First-principles data

Calculations on ErPO4 (space group #141) with HSE06 (remark: 4f levels left out) yield a calculated energy band gap of 8.1 eV.
With vdW-DF-cx, we obtain for L10-ordered MnGa a calculated energy band gap of 0.0 eV.
Calculations on wurtzite ZnS with evGW0 yield a calculated energy band gap of 4.0 eV. When it is measured, the band gap is 3.91 eV (2H, 2 K, gap at Gamma).
Calculations on Na5Gd4Si4O16F (space group #82) with HSE06 yield a calculated energy band gap of 6.5 eV.
Calculations on hcp Sc (space group #194) with r2SCAN+rVV10 yield a calculated energy band gap of 0.0 eV. As measured, Sc (P63/mmc) has a band gap of 0 eV (a metal, no gap).
With r2SCAN+rVV10, we obtain for AgAlSnS4 (space group #74) a calculated energy band gap of 0.9 eV.
With DD-r2SCANH with spin-orbit coupling, we obtain for zircon-type LuVO4 (space group #141) a calculated energy band gap of 5.5 eV. Experiment gives LuVO4 (I41/amd) a band gap of 3.79 eV (normal-incidence reflectance maximum).
Calculations on chalcopyrite MgSiAs2 (space group #122) with G0W0 with spin-orbit coupling yield a calculated energy band gap of 2.0 eV. Experiment gives MgSiAs2 (I-42d) a band gap of 1.83 eV.
With DD-r2SCANH with spin-orbit coupling, we obtain for InGa3O6 (space group #8) a calculated energy band gap of 4.5 eV. Experiment gives (In0.25Ga0.75)2O3 (alloy) a band gap of 4.55 eV (film).
With DD-RSH-CAM with spin-orbit coupling, we obtain for BaSrY4O8 (space group #26) a calculated energy band gap of 6.3 eV.
With HSE06, we obtain for Sc3Ga5O12 (space group #6) a calculated energy band gap of 4.9 eV.
Calculations on CuIn3Sb2Te2 (space group #115) with r2SCAN+rVV10 yield a calculated energy band gap of 0.1 eV.
Calculations on Tl2PbZrSe4 (space group C2/c) with DD-r2SCANH with spin-orbit coupling yield a calculated energy band gap of 1.1 eV.
With HSE06, we obtain for SiS2 (space group #14) a calculated energy band gap of 4.0 eV.
With HSE06, we obtain for TaRhSn (space group #216) a calculated energy band gap of 1.6 eV.
Calculations on La2Bi4O9 (space group #5) with r2SCANh yield a calculated energy band gap of 2.6 eV.